DFT results

| crystal | symmetry | case | method | remark | result | observed |
|---|---|---|---|---|---|---|
| Rb2LiIrO6 | Fm-3m | - | MS0 | - | median energy of optical transitions 1.973 eV | - |
| MoP | P-6m2 | (11-20) biaxial strain, ε = +3% | PET-OMat-S (machine-learned potential) | - | volume per atom 15.1 Å³ per atom | unstrained MoP (P-6m2): volume = 14.35 Å³/atom (diffraction) |
| Rh6W2MoMg3 | Cmmm | - | r²SCAN | - | DOS within ~0.4 eV of EF 0.568 states/eV per atom; highest Γ-point phonon frequency of the simulation cell 337.7 cm⁻¹; energy relative to the composition-weighted average of MgWRh2 and MgMoRh2 in their P4/mmm forms -2.684 meV per atom | - |
| In2Al5As4Bi3 | R3m | +0.8% uniaxial deformation along [1-100] | HSE | - | volume per atom 28.3 Å³ per atom | - |
| AlRuO4 | P2_1/c | - | CHGNet 0.3.0 (machine-learned potential) | - | softest optical mode frequency at q = 0 (negative if unstable) 133.7 cm⁻¹ | - |
| PdFe | I4_1/amd | (001) biaxial strain, ε = +1% | MEAM (force field) | - | strain-induced change in total energy 1.117 meV per atom; direction-averaged in-plane stress σip (positive for tension) 1.292 GPa | - |
| Zn2AgBO4 | I-42m | - | SevenNet-0 (machine-learned potential) | - | softest optical mode frequency at q = 0 (negative if unstable) 79.35 cm⁻¹ | - |
| In2CaO4 | Cmcm | (100)-plane biaxial strain: +1.5%, cell clamped out of plane | r²SCAN+D4 | - | strain-induced change in total energy 6.534 meV per atom; direction-averaged in-plane stress σip (positive for tension) 5.379 GPa | - |
| VNi6Bi | P4/mmm | - | GGA-PBEsol | without LO-TO splitting | highest Γ-point phonon frequency 287 cm⁻¹ | - |
| Al3P2As | I-4m2 | - | HLE16 | - | hole conductivity effective mass (directional harmonic mean) 0.376 m0 | - |
| SnHfCd2O6 | R3 | (0001) biaxial strain, ε = +1.5% | MACE-MPA-0 (machine-learned potential) | - | strain-induced change in total energy 5.565 meV per atom; direction-averaged in-plane stress σip (positive for tension) 4.581 GPa | - |
| Ba2ZnGe | Amm2 | on the lattice of Ba2SnGe | MS2 | - | calculated Eg 0.00 eV | - |
| LiO | P-62m | - | HSE12 | - | calculated min. direct gap 5.853 eV | LiO (P63/mmc): optical gap = 3.0 eV (powder, 295 K, UV/Vis diffuse reflectance) |
| ordered ZnS0.5Te0.5 | P3m1 | +2% uniaxial deformation along [11-20] | MACE-MPA-0 (machine-learned potential) | without LO-TO splitting | highest Γ-point phonon frequency 285 cm⁻¹ | - |
| FeSr2O3 | Immm | - | GGA-PBEsol | - | volume per atom 14.1 Å³ per atom | - |
| Al5GaSb6 | C222 | - | GGA-PBEsol | - | polycrystalline shear modulus in the Voigt-Reuss-Hill approximation 29.12 GPa; Hill-averaged Young's modulus 73.95 GPa; ν (Hill average) 0.270; Vickers hardness predicted by an empirical model 4.397 GPa; isotropic aggregate VP 4.566 km s⁻¹ | - |
| AlB2P3 | P3m1 | - | r²SCAN | - | softest optical mode frequency at q = 0 (negative if unstable) 123.2 cm⁻¹; lattice thermal conductivity at 300 K, averaged over x, y and z 84.10 W/mK; lattice thermal conductivity perpendicular to the c axis at 300 K 95.58 W/mK; lattice contribution to the c-axis thermal conductivity at 300 K 61.13 W/mK; average κL at 300 K (isotopically pure) 86.50 W/mK | - |
| Ca4NSbTe | Cmcm | - | HISS | - | calculated Eg 1.74 eV | - |
| AlGaIn2S4 | I-4 | - | r²SCAN | - | formation enthalpy -0.76 eV/atom | - |
| Zn3BeSeS3 | Pmm2 | - | HSE | - | calculated Eg 3.52 eV | - |
| GaTi2B3 | Imm2 | - | GGA-PBEsol | - | bulk modulus 202 GPa | - |
| Ga5InSr4Si2 | Imm2 | - | r²SCAN+D3(BJ)-ATM | - | volume per atom 25.3 Å³ per atom | - |
| ScIn | P4/mmm | - | SCAN | - | DOS within ~0.2 eV of EF 0.867 states/eV per atom; direction-averaged ωp 3.741 eV; ab-plane unscreened plasma frequency 3.628 eV; unscreened plasma frequency along c 3.957 eV; ⟨ρλ⟩ (orientational average) 16.49 10⁻¹⁶ Ω m²; ρ0λ within the basal plane 17.98 10⁻¹⁶ Ω m² | - |
| MgLi2GeSe2S2 | C2 | - | PET-OMat-S+D3(BJ) (machine-learned potential) | - | bulk modulus 40 GPa | - |